Computed values

tetragonal EuFeCoP$_2$ [#119] / PBEsol / lowest zone-center optical phonon frequency (negative if imaginary): 121.7 cm^-1
rhombohedral strontium stannate [#148] / MACE-MPA-0 (machine-learned potential) / mean atomic volume: 15.2 Å³ per atom [expt.: SrSnO3 (Pnma): volume 13.07 Å³/atom (diffraction)]
NaVCl3 [P63/mmc] / r2SCAN (remark: not the ground state) / lowest zone-center optical phonon frequency (negative if imaginary): -90.56 cm^-1
tetragonal Ti$_2$NbSb [#123] / MACE-MPA-0 (machine-learned potential) / C44: 56.38 GPa / VRH Poisson's ratio: 0.332 / polycrystalline longitudinal elastic wave velocity v$_l$: 5.406 km/s / shear sound speed (polycrystalline): 2.711 km/s / θ$_D$ from elastic constants: 343.3 K
orthorhombic ScIrGa$_2$ [#63], at 3 GPa / HISS / lowest zone-center optical phonon frequency (negative if imaginary): 71.42 cm^-1
SnTaGe2 [P3m1] / revTPSS (remark: doubtful: it includes the strain energy of another functional's geometry) / ΔE$_f$: 0.30 eV per atom
trigonal WTiS$_2$Se$_2$ [#156] / r²SCAN+D3(BJ) / mean atomic volume: 19.8 Å³ per atom
tetragonal CoCu$_8$ [#139], on the lattice of CoNi8 / PET-OMat-S (machine-learned potential) / lowest zone-center optical phonon frequency (negative if imaginary): 168.9 cm^-1